[r2SCAN meta-GGA] Fe2(NH3)2N3H3 [R32]: maximum atomic magnetic moment μ_max = 3.34 Bohr magnetons, magnetisation μ0M = 0.00 T, lowest energy among non-FM spin configurations, referenced to FM = -563 meV per magnetic atom
[r2SCAN meta-GGA] CdFe3S4 [P-43m] (remark: the magnetic order is undecided): maximum atomic magnetic moment μ_max = 3.26 Bohr magnetons, magnetisation μ0M = 0.00 T
[r2SCAN meta-GGA] Co3Be2Si [Fd-3m] (remark: the magnetic order is undecided): maximum atomic magnetic moment μ_max = 1.53 Bohr magnetons, magnetisation μ0M = 0.83 T, abs((N_↑ − N_↓)/(N_↑ + N_↓)) at EF = 25 %
[r²SCAN+rVV10] Li3Cr2TcO6 [C2/m]: maximum atomic magnetic moment μ_max = 2.30 Bohr magnetons, magnetisation μ0M = 0.00 T, lowest energy among non-FM spin configurations, referenced to FM = -140.4 meV per magnetic atom
[r²SCAN+U] In2V2O7 [C2]: maximum atomic magnetic moment μ_max = 0.76 Bohr magnetons, magnetisation μ0M = 0.13 T, lowest energy among non-FM spin configurations, referenced to FM = 3 meV per magnetic atom
[GGA-PBE] Mn5Pd14 [C2/m]: maximum atomic magnetic moment μ_max = 3.95 Bohr magnetons, magnetisation μ0M = 0.00 T, abs((N_↑ − N_↓)/(N_↑ + N_↓)) at EF = 0.0 %, lowest energy among non-FM spin configurations, referenced to FM = -8.6 meV per magnetic atom
[GGA-PBEsol] Y2Co3Sn [P6_3/mmc]: maximum atomic magnetic moment μ_max = 0.68 Bohr magnetons, magnetisation μ0M = 0.00 T, abs((N_↑ − N_↓)/(N_↑ + N_↓)) at EF = 0.0 %, lowest energy among non-FM spin configurations, referenced to FM = -11 meV per magnetic atom
[r2SCAN meta-GGA] Ca2Mn2CoSi3 [P4/nmm]: maximum atomic magnetic moment μ_max = 3.54 Bohr magnetons, magnetisation μ0M = 0.03 T, abs((N_↑ − N_↓)/(N_↑ + N_↓)) at EF = 13 %, lowest energy among non-FM spin configurations, referenced to FM = -220 meV per magnetic atom
[r²SCAN+rVV10] Li2EuGeS4 [I-42m] (remark: the magnetic order is undecided): maximum atomic magnetic moment μ_max = 6.86 Bohr magnetons, magnetisation μ0M = 0.00 T, lowest energy among non-FM spin configurations, referenced to FM = 0.0 meV per magnetic atom
[r²SCAN+rVV10] LiMoCl4 [P2/c]: maximum atomic magnetic moment μ_max = 2.02 Bohr magnetons, magnetisation μ0M = 0.27 T
[GGA-PBE] KTi4O8 [I4/m]: maximum atomic magnetic moment μ_max = 0.18 Bohr magnetons, magnetisation μ0M = 0.07 T, abs((N_↑ − N_↓)/(N_↑ + N_↓)) at EF = 92 %, lowest energy among non-FM spin configurations, referenced to FM = 8 meV per magnetic atom
[r2SCAN meta-GGA] V2WO6 [P-31m]: maximum atomic magnetic moment μ_max = 1.39 Bohr magnetons, magnetisation μ0M = 0.51 T, abs((N_↑ − N_↓)/(N_↑ + N_↓)) at EF = 100 %, lowest energy among non-FM spin configurations, referenced to FM = 6 meV per magnetic atom [experiment: V2WO6 (P42/mnm): ordered moment = 0.9 μB (for V, neutron powder diffraction)]
[r2SCAN meta-GGA] Mn3Co3Sb2 [R-3m]: maximum atomic magnetic moment μ_max = 3.97 Bohr magnetons, magnetisation μ0M = 1.34 T, abs((N_↑ − N_↓)/(N_↑ + N_↓)) at EF = 5 %, lowest energy among non-FM spin configurations, referenced to FM = 9 meV per magnetic atom
[r²SCAN+U] NaMn2O4 [P-1]: maximum atomic magnetic moment μ_max = 3.31 Bohr magnetons, magnetisation μ0M = 0.00 T, lowest energy among non-FM spin configurations, referenced to FM = -23 meV per magnetic atom
[r²SCAN+rVV10] MnRhBi3 [Cmmm]: maximum atomic magnetic moment μ_max = 4.20 Bohr magnetons, magnetisation μ0M = 0.00 T, abs((N_↑ − N_↓)/(N_↑ + N_↓)) at EF = 0.0 %, lowest energy among non-FM spin configurations, referenced to FM = -25 meV per magnetic atom
[r2SCAN meta-GGA] TlMnCl4 [R-3]: maximum atomic magnetic moment μ_max = 3.61 Bohr magnetons, magnetisation μ0M = 0.29 T, lowest energy among non-FM spin configurations, referenced to FM = 45 meV per magnetic atom